DFT results

When scandium monoselenide [P6₃mc, No. 186] is calculated with vdW-DF-cx, the cell volume per atom is 26.2 Å³ per atom. Measurements on ScSe (Fm-3m) find a volume of 20.09 Å³/atom (diffraction). We ran PBEsol on PdPt₂Sb₂ [R-3m, No. 166] (+1% axial strain in the [1-100] direction) and found that its cell volume per atom is 19.6 Å³ per atom. We ran MS-B86bl on zinc metaborate [C2/c, No. 15] and found that its cell volume per atom is 8.6 Å³ per atom. We ran PET-OMAD-S (machine-learned potential) on InCu2Sn4 [R-3m] (-1% biaxial strain in the (11-20) plane) and found that its cell volume per atom is 22.2 Å³ per atom. When tin tetrahydride [C2/c, No. 15] is calculated with r²SCAN+D3(BJ) (remark: doubtful: two programs disagree under rVV10), the cell volume per atom is 15.1 Å³ per atom. When CGeSi₁₀ [Cm, No. 8] is calculated with HSE06, the cell volume per atom is 18.4 Å³ per atom. We ran PET-OMat-S (machine-learned potential) on Ba₂MgS₄Sr [Cmmm, No. 65] and found that its cell volume per atom is 29.2 Å³ per atom. When MgCd2S2Se [I-4m2] (+2.4% biaxial strain in the (001) plane) is calculated with r2SCAN, the cell volume per atom is 25.7 Å³ per atom. When C₂Na₂Pd [P-3m1, No. 164] is calculated with r2SCAN, the cell volume per atom is 17.8 Å³ per atom. When AlB2-type yttrium disilicide is calculated with HISS, the cell volume per atom is 18.7 Å³ per atom. Measurements on it find a volume of 17.71 Å³/atom (diffraction). We ran r2SCAN on ordered Sn₁.₅Si₁.₅Pb [P3m1, No. 156] (+1% (10-10) biaxial strain) and found that its cell volume per atom is 31.0 Å³ per atom. We ran SCAN on zirconium mononitride [P6₃/mmc, No. 194] and found that its cell volume per atom is 12.0 Å³ per atom. Measurements on ZrN (Fm-3m) find a volume of 11.99 Å³/atom (diffraction). We ran PBEsol on rhombohedral BFO [R3c, No. 161] (-1% (10-10) biaxial strain) and found that its cell volume per atom is 12.0 Å³ per atom. In experiments on unstrained BiFeO3 (R3c), the volume is 12.47 Å³/atom (295 K, diffraction). When NiCN2 [R-3m] (-4.5% biaxial strain in the (0001) plane) is calculated with PBEsol0, the cell volume per atom is 9.0 Å³ per atom. In the lab, unstrained NiCN2 (P63/mmc) shows a volume of 9.98 Å³/atom (293 K, diffraction). We ran r2SCAN on La₃OY [Pm-3m, No. 221] and found that its cell volume per atom is 28.0 Å³ per atom. We ran PBEsol on PtNiSi2 [Pmn21] and found that its cell volume per atom is 13.4 Å³ per atom. We ran r²SCAN+D3(BJ) on ordered AgAuBr₁.₅Cl₂.₅ [P1, No. 1] and found that its cell volume per atom is 25.6 Å³ per atom. When orthorhombic cadmium titanium oxide [Pnma, No. 62] is calculated with r2SCAN, the cell volume per atom is 11.0 Å³ per atom. When CdTiO3 (Pna21) is measured, the volume is 11.03 Å³/atom (diffraction). We ran PET-OMAD-S+D3(BJ) (machine-learned potential) on Bi₂Na₂O₂SSe [P4mm, No. 99] (-0.75% axial strain in the [001] direction) and found that its cell volume per atom is 18.0 Å³ per atom. When ordered MgSn₀.₅Si₀.₅As₂ [I-4, No. 82] is calculated with r2SCAN, the cell volume per atom is 25.5 Å³ per atom. When MgO₆Sr₅ [C2/m, No. 12] is calculated with MACE-MPA-0 (machine-learned potential), the cell volume per atom is 16.4 Å³ per atom. We ran Stillinger-Weber (force field) on S₂SeZn₃ [P3m1, No. 156] and found that its cell volume per atom is 20.9 Å³ per atom. When CFLaO₃ [P-62m, No. 189] is calculated with r2SCAN, the cell volume per atom is 12.5 Å³ per atom. We ran SevenNet-0 (machine-learned potential) on ordered Hg₀.₇₅Zn₀.₂₅Se [R3m, No. 160] and found that its cell volume per atom is 29.0 Å³ per atom.